Crystal  Symmetry  Case  Method  Remark  Result  expt.
orthorhombic Hg$_{3}$STe$_{2}$ (100) surface  #36  13.4-Å-thick slab  DFT-PBEsol  -  calculated E$_{g}$^dir 0.501 eV  -
orthorhombic Ag$_{2}$SnSeTe$_{2}$  #36  -  HISS+SOC  -  calculated E$_{g}$^dir 0.729 eV; m$_{h}$* (harmonic average over directions) 0.201 m0  -
InB3N4  P3m1  (11-20) surface, 5.5 Å film  DFT-HSE06  doubtful: the cells may differ in a second way, such as a distortion that only some of them made, so their differences needn't come from the stated change  calculated E$_{g}$^dir 1.957 eV  -
tetragonal Mg$_{2}$AgGaSe$_{4}$ (100) surface  #121  11.9-Å-thick slab  mBEEF  -  calculated E$_{g}$^dir 1.633 eV  -
ZrSnS4  Pmn21  sheet, 2 layers  HSE12s  -  calculated E$_{g}$^dir 1.786 eV  -
orthorhombic CdZnO$_{2}$ (100) surface  #33  14.7-Å-thick slab  HISS  -  calculated E$_{g}$^dir 2.430 eV  -
monoclinic LiCdInSe$_{3}$  #8  -  DFT-HSE06  -  calculated E$_{g}$^dir 2.007 eV  -
monoclinic KHgS (001) surface  #12  7.1-Å-thick slab  r2SCAN+rVV10  -  calculated E$_{g}$^dir 1.599 eV  -
monoclinic Ba$_{2}$MgAl$_{2}$As$_{4}$ (010) surface  #12  4.0-Å-thick slab  DFT (LDA)  -  calculated E$_{g}$^dir 1.272 eV  -
monoclinic Ag$_{2}$GeS$_{3}$ (010) surface  #9  6.0-Å-thick slab  DFT-r2SCAN  -  calculated E$_{g}$^dir 1.683 eV  bulk Ag2GeS3 (Cmc21): smallest direct gap = 2.13 eV (powder, UV-vis diffuse reflectance)
Cs2Cu2SSe  Amm2  (010) surface, 8.0 Å film  DFT-HSE06  -  calculated E$_{g}$^dir 1.285 eV  -
ZnSe  R3m  (11-20) surface, 8.0 Å film  DFT-HSE06  -  calculated E$_{g}$^dir 3.061 eV  bulk ZnSe (F-43m): band gap = 2.71 eV (direct)
trigonal Li$_{2}$SrSe$_{2}$ (11$\bar{2}$0) surface  #164  10.7-Å-thick slab  DFT-r2SCAN  -  calculated E$_{g}$^dir 3.196 eV  -
tetragonal MgCd$_{4}$O$_{5}$ (110) surface  #139  9.3-Å-thick slab  DFT-r2SCAN  -  calculated E$_{g}$^dir 0.830 eV  -
AcSCl  F-43m  (110) surface, 17.2 Å film  HISS  -  calculated E$_{g}$^dir 4.568 eV  -
zircon-type LuVO4  I41/amd  (100) surface, 3.5 Å film  HISS+SOC  -  calculated E$_{g}$^dir 5.852 eV  bulk LuVO4 (I41/amd): band gap = 3.76 eV (optical absorption)
tetragonal K$_{2}$NaTiOF$_{5}$ (100) surface  #107  5.9-Å-thick slab  DFT-PBEsol  -  calculated E$_{g}$^dir 4.454 eV  -
cubic KSrRhH$_{6}$ (110) surface  #216  8.1-Å-thick slab  DFT (LDA)  -  calculated E$_{g}$^dir 2.808 eV  -
monoclinic Y$_{2}$Se$_{3}$ (diyttrium triselenide)  #15  -  GW (G₀W₀@PBE)  -  calculated E$_{g}$^dir 2.319 eV  -
monoclinic CoI$_{3}$  #12  two-dimensional (2D) nanosheet, 1 ML  DFT-HSE06  -  calculated E$_{g}$^dir 1.900 eV; m$_{h}$* (harmonic average over directions) 0.400 m0  -
orthorhombic Ge$_{2}$STe  #26  two-dimensional (2D) nanosheet, 2 layers thick  rSCAN  -  calculated E$_{g}$^dir 1.019 eV  -
monoclinic In$_{3}$SbS$_{6}$  #11  -  DFT (LDA)  -  calculated E$_{g}$^dir 1.403 eV  -
monoclinic Sn$_{4}$PtS$_{3}$Se$_{7}$  #8  two-dimensional (2D) nanosheet, 2 layers thick  r2SCAN+rVV10  -  calculated E$_{g}$^dir 1.084 eV  -
rhombohedral RbScS$_{2}$ (11$\bar{2}$0) surface  #166  9.5-Å-thick slab  DFT-r2SCAN  -  calculated E$_{g}$^dir 1.983 eV  -